Calculated properties

| compound | symmetry | system | method | remark | result | experiment |
|---|---|---|---|---|---|---|
| InNbO₆Sr₂ | Fm3̄m | - | r²SCAN | doubtful | reciprocal of the direction-averaged inverse hole effective mass 1.309 m_0 | - |
| MgZnAsF | P-6m2 | - | PBEsol | - | calculated density 4.099 g/cm³; nearest-neighbor distance averaged over all atoms 2.342 Å; a-axis lattice constant 4.057 Å; cell parameter along the c axis 5.218 Å; avg. NN distance at the As site (5 neighbors) 2.449 Å | - |
| AgC₂Co | Amm2 | - | MACE-MPA-0 (machine-learned potential) | - | lowest optical phonon frequency at Γ (imaginary shown as negative) -156.1 cm^-1 | - |
| Al3S4 | Fd-3m | - | PBE | - | near-Fermi-level density of states (DOS, window half-width ≈ 0.4 eV) 0.236 states/eV per atom | - |
| Au₃Co₃O₈ | R32 | - | AM05 | - | calculated electronic band gap 0.0 eV | - |
| TaMoS2Se2 | P3m1 | +1.5% biaxial strain in the (0001) plane | rev-vdW-DF2 | - | strain energy 6.474 meV atom⁻¹; mean in-plane stress (negative in compression) 3.381 GPa | - |
| MoRuV₂ | Fm3̄m | external pressure of 6 GPa | WC | - | lowest optical phonon frequency at Γ (imaginary shown as negative) 212.0 cm^-1 | - |
| GeO₆PbW | P2 | external pressure of 1 GPa | PBEsol | - | electron effective mass m* 1.66 m_0 | - |
| C₂HfTi | P4/mmm | - | optB88-vdW | - | C33 510.1 GPa; C44 168.6 GPa; ν_VRH 0.199; longitudinal wave velocity of the polycrystalline aggregate 7.264 km/s; shear sound speed (polycrystalline) 4.451 km/s; ΘD (elastic) 649.0 K | - |
| Zr2WMoS8 | P3m1 | -0.75% uniaxial strain along [1-100] | LDA | doubtful | near-Fermi-level density of states (DOS, window half-width ≈ 0.4 eV) 0.159 states/eV per atom | - |
| GeO₄Si | Cmmm | - | PET-OMat-S+D3(BJ) (machine-learned potential) | without LO-TO splitting | highest phonon wavenumber at q = 0 (without LO–TO splitting) 862 cm^-1 | - |
| rocksalt CNb | Fm3̄m | - | optB88-vdW | - | bulk elastic modulus 295 GPa | bulk modulus = 300 GPa (room-temperature experiment of Brown et al. 1966) |
| Ca₂NbO₆Ti | P4/mmm | - | SevenNet-0 (machine-learned potential) | - | lowest optical phonon frequency at Γ (imaginary shown as negative) -96.70 cm^-1 | - |
| SiGe | Pmna | -3% biaxial strain in the (001) plane | GFN1-xTB (tight binding) | without LO-TO splitting | highest phonon wavenumber at q = 0 (without LO–TO splitting) 462 cm^-1 | Si0.5Ge0.5 (diamond-type random alloy, Fd-3m): highest zone-centre phonon = 490 cm⁻¹ (film, 300 K, Raman scattering) |
| Pt₃SSe₇V | P3m1 | - | PET-OMat-S (machine-learned potential) | doubtful: it includes the strain energy of another functional's geometry | ΔHf -0.4 eV/atom | - |
| AsBiF₂N₂ | C2/c | - | PBE+D3(BJ) | - | ΔHf -0.6 eV/atom | - |
| YAlN2 | R-3m | on the lattice of YScN2 | WC | - | electron effective mass m* 0.35 m_0 | - |
| YIn3 | Pm-3m | on the lattice of YTl3 | MACE-MPA-0 (machine-learned potential) | - | longitudinal wave velocity of the polycrystalline aggregate 3.011 km/s; shear sound speed (polycrystalline) 1.828 km/s; ΘD (elastic) 199.8 K | - |
| CaLi₂Si | P4/mmm | P4/mmm ordering, 33% unlike pairs | TPSS | doubtful: it includes the strain energy of another functional's geometry | energy relative to the ordered Fm3̄m structure 334.3 meV atom⁻¹ | - |
| C₃Nb₂Ta | Immm | +1.5% (001) biaxial strain, out-of-plane dimension fixed | SevenNet-0 (machine-learned potential) | - | strain energy 10.32 meV atom⁻¹; mean in-plane stress (negative in compression) 9.433 GPa | - |
| half-Heusler CoMnSb | F4̄3m | - | r²SCAN | doubtful | magnetic moment per atom 1.0 μB/atom | saturation moment per atom = 1.4 μB (C1b) |
| Heusler MnCo2Si | Fm-3m | on the lattice of MnCo2Ge | PW91 | - | magnetic moment per atom 1.2 μB/atom | unstrained MnCo2Si (L2_1 Heusler, Fm-3m): saturation moment per atom = 1.25 μB |
| MoS₂Se₂W | P6̄m2 | - | r2SCAN+D3(BJ) | - | lowest optical phonon frequency at Γ (imaginary shown as negative) 28.21 cm^-1 | - |
| GeSi2 | I-4m2 | -0.5% biaxial strain in the (001) plane | SCAN | - | strain energy 0.579 meV atom⁻¹; mean in-plane stress (negative in compression) -0.870 GPa | - |
| face-centered cubic Ag | - | - | PBE | - | mean atomic volume 18 Å³ per atom | volume = 16.87 Å³/atom (diffraction) |
| BaCd₂Sb₂ | P3̄m1 | - | PET-OMAD-S (machine-learned potential) | - | mean atomic volume 31 Å³ per atom | - |
| CLi₄O₆Ti | C2 | - | MS2 | doubtful: it includes the strain energy of another functional's geometry | ΔHf -2.2 eV/atom | - |
| CMo₄N₅Ta₂ | P3m1 | - | PBE | - | mean atomic volume 10 Å³ per atom | - |
| Ca2NCl | R-3m | - | HSE06@PBE | - | calculated lowest direct bandgap 3.687 eV | - |
| 6H-CSi | P6₃mc | +2% (101̄0) biaxial strain, out-of-plane dimension fixed | PBE | - | electron effective mass m* 0.51 m_0 | unstrained CSi (6H, P63mc): electron mass = 0.61 m_e |
| Ge₂HfO₈Ti | I4̄2m | in the unit cell of HfTiZr₂O₈ | PBEsol | - | nearest-neighbor distance averaged over all atoms 1.932 Å; avg. NN distance at the Ge site (4 neighbors) 1.963 Å | - |
| RuPd2NiSi4 | Pm | - | revTPSS | - | near-Fermi-level density of states (DOS, window half-width ≈ 0.2 eV) 0.256 states/eV per atom | - |